At the MACE-MPA-0 (machine-learned potential) level, Rb4CdZnSn2 in C2/m shows a bulk modulus B of 11 GPa. At the HSE level, monoclinic BeGePSb in No. 9 shows a bulk modulus B of 74 GPa. At the GGA-PBEsol level, orthorhombic HfMo5 in No. 65 (at the lattice parameters of VMo5) shows a bulk modulus B of 320 GPa. At the PET-OMat-S (machine-learned potential) level, V3Cr2Al in P4/mmm shows a bulk modulus B of 177 GPa. Measurements on ReO3 (Pm-3m) find a bulk modulus of 211 GPa (from measured elastic constants). At the r²SCAN level, cubic ReO3 in No. 221 shows a bulk modulus B of 259 GPa. According to HSE, cubic TaIr2 in No. 227 (at the lattice parameters of TaCo2) has a bulk modulus B of 616 GPa. At the HSE level, hexagonal VCu3 in No. 194 (remark: not the ground state) shows a bulk modulus B of 114 GPa. According to HSE, hexagonal Ta4Mo3 in No. 191 has a bulk modulus B of 232 GPa. At the GGA-PBEsol level, Co8Pt in I4/mmm (on the lattice of Co8Ni) shows a bulk modulus B of 309 GPa. At the PET-OMat-S (machine-learned potential) level, monoclinic ordered Y2Ga0.5Al0.5N3 in No. 12 shows a bulk modulus B of 158 GPa. At the MACE-MPA-0 (machine-learned potential) level, monoclinic ordered Hf0.5Ti0.5MoN in No. 6 shows a bulk modulus B of 230 GPa. According to GGA-PBEsol, trigonal Mn3Fe2Pt in No. 156 (remark: not the ground state; doubtful) has a bulk modulus B of 224 GPa. According to SevenNet-l3i5 (machine-learned potential), MnAu3 in Pm-3m (remark: not the ground state) has a bulk modulus B of 130 GPa. Experiment gives unstrained LaB6 (CaB6 type, Pm-3m) a bulk modulus of 164 GPa. At the r²SCAN level, cubic LaB6 in No. 221 (at the lattice parameters of CaB6) shows a bulk modulus B of 188 GPa. At the GGA-PBEsol level, tetragonal Tl4WO5 in No. 79 shows a bulk modulus B of 48 GPa. According to MACE-MPA-0 (machine-learned potential), orthorhombic Y3Ni4Si4 in No. 71 has a bulk modulus B of 121 GPa.